We ran r2SCAN meta-GGA on 6H-zinc sulphide and found that its elastic tensor component C33 is 147.5 GPa, its elastic tensor component C44 is 30.60 GPa, its ν_VRH is 0.303, its polycrystalline longitudinal sound velocity is 5.521 km s⁻¹, its transverse wave speed cT in a polycrystalline solid is 2.936 km s⁻¹ and its θD^el is 362.4 K. Experiment gives ZnS (F-43m) a longitudinal speed of sound of 5.398 km/s (295 K, Voigt-Reuss-Hill average of measured elastic constants). Experiment gives ZnS (sphalerite, F-43m) a Poisson's ratio of 0.29 (CVD material) and a transverse speed of sound of 2.56 km/s. Experiment gives ZnS (zinc blende, F-43m) a Debye temperature of 329 K (from elastic constants).